DFT (r2SCAN) predicts that Nb15WC16 (Im-3m) has a B$_0$ of 317 GPa.
DFT (r2SCAN) gives HfOSe (No. 198) a B$_0$ of 141 GPa.
r²SCAN+U gives Rb2Ni2(SO4)3 (P213) a B$_0$ of 69 GPa.
r²SCAN+U+rVV10 predicts that MoSiO$_5$ (No. 85) has a B$_0$ of 57 GPa.
DFT (PBEsol) gives TiWRe$_2$ (No. 225) a B$_0$ of 309 GPa.
DFT (r2SCAN) predicts that Sr2BN2F (Pnma) has a B$_0$ of 73 GPa.
r²SCAN+rVV10 predicts that K2CaSnCl6 (P21/c) has a B$_0$ of 25 GPa.
DFT (r2SCAN) gives Mg$_4$Ir$_7$As$_6$ (No. 229) a B$_0$ of 174 GPa.
DFT (r2SCAN) predicts that CaY6TcSi8O28 (P1) has a B$_0$ of 108 GPa.
r²SCAN+rVV10 gives In$_4$SnSe$_2$S$_6$ (No. 160) a B$_0$ of 55 GPa.
DFT (r2SCAN) predicts that Hf2NiGe2PS (P4/nmm) has a B$_0$ of 148 GPa.
DFT (r2SCAN) gives PdH (F-43m) a B$_0$ of 160 GPa. Experiment gives PdH (Fm-3m) a bulk modulus of 159 GPa (X-ray diffraction to 100 GPa).
DFT (r2SCAN) predicts that Ba$_2$CdAs$_2$ (No. 59) has a B$_0$ of 38 GPa.
r²SCAN+U predicts that Mg$_2$NiMnO$_4$ (No. 123) has a B$_0$ of 175 GPa.
DFT (r2SCAN) gives Y$_5$Bi$_{18}$IrO$_{36}$ (No. 147) a B$_0$ of 61 GPa.
r²SCAN+rVV10 gives PbGa2S4 (Fddd) a B$_0$ of 49 GPa. As measured, PbGa2S4 (Fddd) has a bulk modulus of 47.3 GPa (high-pressure synchrotron powder XRD).